Calculated properties

Formula & Space group & System & Functional & Remark & Computed bandgap energy [eV] & lab value \\
\hline
tetragonal AgZn$_2$GaS$_4$ & I$\bar{4}$2m & - & HSE06 & - & 2.72 & - \\
orthorhombic Sr$_2$Sc$_2$O$_5$ & Ima2 & - & HSE06 & - & 4.71 & - \\
NiTi7V7O24(PO4) & P1 & - & HSE06 & - & 2.80 & - \\
triclinic Bi$_2$In$_3$OF$_{13}$ & P$\bar{1}$ & start: r²SCAN & GW (G0W0@r2SCAN) & - & 4.33 & - \\
Ni7Al6Si2 & R-3m & - & r2SCAN & - & 0.00 & - \\
rhombohedral Nd$_3$Cu$_3$Sb$_4$ & R$\bar{3}$m & - & r2SCAN+rVV10 & 4f levels left out & 0.00 & - \\
orthorhombic BeGaSiN$_3$ & Pna2$_1$ & - & HSE06 & - & 5.69 & - \\
orthorhombic AgInTeS & I2$_1$2$_1$2$_1$ & - & HSEsol & - & 1.08 & - \\
trigonal rhenium triboride & P$\bar{3}$m1 & - & r2SCAN & - & 0.00 & - \\
Sb2TeS2 & R3m & - & DD-RSH-CAM with spin-orbit coupling & - & 0.64 & - \\
trigonal MgCdTe$_2$ & P$\bar{3}$m1 & - & r2SCAN+rVV10 & - & 0.37 & - \\
monoclinic TlNbV$_2$O$_8$ & P2$_1$/m & - & r2SCAN & - & 2.52 & - \\
triclinic Ag$_8$CdIn$_7$Te$_8$S$_7$I & P1 & - & HSEsol & - & 0.97 & - \\
cubic Mg$_5$Pd$_4$Sb$_4$ & P$\bar{4}$3m & - & r2SCAN & - & 0.00 & - \\
orthorhombic Ag$_{47}$InS$_{24}$ & Amm2 & - & r2SCANh & - & 1.37 & - \\
rhombohedral Al$_6$CrO$_{12}$ & R$\bar{3}$ & - & HSE06 & - & 2.04 & - \\
monoclinic Sc$_2$Ta$_3$N$_7$ & C2/m & - & HSE06 & - & 1.39 & - \\
monoclinic Ba$_2$GaGeN & P2$_1$/m & - & HSE06 & - & 0.38 & - \\
tetragonal TlGaTi$_4$O$_{10}$ & I4/m & - & HSE06 & - & 3.61 & - \\
monoclinic Pb$_5$La$_2$S$_8$ & C2/m & - & HSE06 with spin-orbit coupling & - & 0.74 & - \\
orthorhombic Hg$_2$ZnS$_3$ & Cmc2$_1$ & - & HSE06 & - & 1.29 & - \\
orthorhombic Ta$_{11}$TcGe$_{24}$ & C222 & - & r2SCAN & - & 0.00 & - \\
Bi2Pt2AuTe4 & P-3m1 & - & r2SCAN+rVV10 & - & 0.00 & - \\
orthorhombic Zr$_3$Ni$_2$CuSn$_3$ & Imm2 & - & r2SCAN+rVV10 & - & 0.00 & - \\
triclinic Ag$_7$BeCdIn$_{23}$As$_{16}$Se$_{16}$ & P1 & - & HSEsol & - & 0.48 & - \\
tetragonal beryllium silicon nitride & P4$_1$2$_1$2 & - & HSE06 & - & 6.40 & - \\
orthorhombic BeGaAlO$_4$ & Pnma & - & DD-RSH-CAM with spin-orbit coupling & - & 8.34 & - \\
Bi2O3 & R-3 & - & HSE06 & - & 3.38 & Bi2O3 (monoclinic alpha (JCPDS 71-2274), P21/c): band gap = 2.79 eV (powder, UV-vis diffuse reflectance) \\
Sr12Bi11Cu12CmS36 & Pm & - & HSE06 & - & 2.22 & - \\
rhombohedral Tl$_2$YScTe$_4$ & R$\bar{3}$m & - & HSE06 & - & 0.71 & - \\
orthorhombic Ce$_6$PtZrO$_{15}$ & Fmmm & - & HSE06 & - & 1.87 & - \\
monoclinic Ca$_2$C$_3$ & C2/m & - & HSE06 & - & 1.77 & - \\